Computed values

crystal & space group & case & functional & remark & result & observed \\
\hline
Na2YBiTe4 & P2/m & - & GGA-PBEsol & - & lowest optical phonon at the zone centre (negative if imaginary) 33.68 cm⁻¹ & - \\
FePt5 & Cmmm & spins ferromagnetic & GGA-PBEsol & - & volume 15 Å³ per atom & - \\
V2Cu3Pd3 & Fmmm & - & HSE & - & calculated band gap 0.0 eV & - \\
V₂CrCu & P4/mmm & - & r²SCAN & - & bulk modulus 212 GPa & - \\
CdPb4S3Se2 & I4/mmm & on the lattice of MgPb4S3Se2 & HISS+SOC & - & calculated smallest direct gap 0.916 eV & - \\
YZrNO₂ & I2₁2₁2₁ & - & SevenNet-0 (machine-learned potential) & without LO-TO splitting & highest zone-center phonon frequency 722 cm⁻¹ & - \\
A15 Ta₃Au & - & -1% biaxial strain in the (111) plane & EAM (force field) & - & energy relative to the unstrained cell 1.965 meV/atom; mean in-plane stress, positive in tension -1.668 GPa & - \\
Ag2FeCuP2O8 & P-4 & - & r²SCAN+rVV10 & - & net magnetic moment 0.4 μB per atom & - \\
Ba₂PtNiO₆ & Fm-3m & - & GGA-PBEsol & - & formation energy -1.5 eV per atom & - \\
Mn₃Ge & Pm-3m & spins parallel & OFR2 & - & net magnetic moment 1.4 μB per atom & Mn3Ge (D0_22, I4/mmm): saturation moment per atom 0.23 μB (298 K, composition Mn3.4Ge) \\
tantalum disulphide & R-3m & +2% uniaxial strain along [0001] & r²SCAN+rVV10 & - & density of states within about 0.2 eV of the Fermi level 0.500 states/eV per atom & - \\
LaCe₂Sn₃Bi₆ & C2/m & +1% uniaxial strain along [010] & MACE-MPA-0 (machine-learned potential) & - & energy relative to the unstrained cell 0.155 meV/atom; uniaxial stress, positive in tension 0.162 GPa & - \\
MnCr2GeS6 & R3 & R3 order with 75% unlike pairs & r²SCAN-L & doubtful: it includes the strain energy of another functional's geometry & energy relative to the R3 order with 100% unlike pairs -9.561 meV/atom & - \\
UReB₃ & P6₃/mmc & +0.8% uniaxial strain along [11-20] & optB86b-vdW & - & density of states within about 0.2 eV of the Fermi level 0.742 states/eV per atom; energy relative to the unstrained cell 1.154 meV/atom; uniaxial stress, positive in tension 4.023 GPa & - \\
AgPSe₂ & R-3m & - & MACE-MPA-0 (machine-learned potential) & - & lowest optical phonon at the zone centre (negative if imaginary) 23.75 cm⁻¹ & - \\
Ti₃Ru₂Ir & I4/mmm & +1.2% biaxial strain in the (001) plane & r²SCAN & - & density of states within about 0.4 eV of the Fermi level 0.879 states/eV per atom; energy relative to the unstrained cell 4.664 meV/atom; mean in-plane stress, positive in tension 4.509 GPa & - \\
AuCd₄ & I4/mmm & - & GGA-PBEsol & - & density of states within about 0.2 eV of the Fermi level 0.379 states/eV per atom & - \\
La2PbI2 & R-3m & +1% biaxial strain in the (001) plane & r²SCAN+D3(BJ) & - & volume 41 Å³ per atom & - \\
Mo6Co7 & R-3m & at 1.5 GPa & EAM (force field) & - & volume 14 Å³ per atom & Mo6Co7 (R-3m) at ambient pressure: volume 12.90 Å³/atom (diffraction) \\
Y₃FeGa₅ & P-62m & - & LDA & doubtful & formation energy -0.6 eV per atom & - \\
Zr₂MoC₂ & P-6m2 & - & HSE12 & - & calculated band gap 0.0 eV & - \\
Ac4SiGeI4 & P2/m & +1.2% biaxial strain in the (001) plane & B1WC & - & calculated smallest direct gap 1.049 eV & - \\
Mg₃Al₂P₄ & C2/c & - & r²SCAN+D3(BJ) & - & median energy of the optical transitions 4.930 eV & - \\
SrMg₅P₄ & P-3m1 & +2.25% shear strain between [11-20] and [0001] & HSE & - & calculated smallest direct gap 2.646 eV; energy relative to the unstrained cell 1.235 meV/atom; shear stress 0.829 GPa & - \\
Co₄IrNiAl₆ & P4mm & - & GGA-PBEsol & - & calculated band gap 0.0 eV & - \\
AgAuS2 & C2/m & +2.25% biaxial strain in the (010) plane & r²SCAN-L & - & reflectance at 589 nm 42.31 %; refractive index at 589 nm 2.835; extinction coefficient at 589 nm 2.225; refractive index at 193 nm 1.636; extinction coefficient at 193 nm 1.951 & - \\
skippenite (Bi2Se2Te) & R-3m & +4.5% biaxial strain in the (11-20) plane, other dimensions held & r²SCAN+D3(BJ) & - & mean electron effective mass 0.17 electron masses & - \\
Sn₃Pt₂Se₁₀ & P-3m1 & on the lattice of Sn3Pt2S10 & r²SCAN+D3(BJ) & - & mean distance to the nearest neighbour 2.576 Å; mean distance from the Se site to its 3 nearest neighbours 2.578 Å & - \\
GaAl2BN4 & Imm2 & - & PET-OMat-S (machine-learned potential) & without LO-TO splitting & highest zone-center phonon frequency 1301 cm⁻¹ & - \\
Ta₂ZnBr₆ & C2/m & - & rev-vdW-DF2 & - & formation energy -0.9 eV per atom & - \\
V₃CdN₂ & P6₃/mmc & - & GGA-PBEsol & - & calculated band gap 0.0 eV & - \\
Au₂InBi & P4/mmm & -1.5% uniaxial strain along [100] & r²SCAN & - & volume 24 Å³ per atom & - \\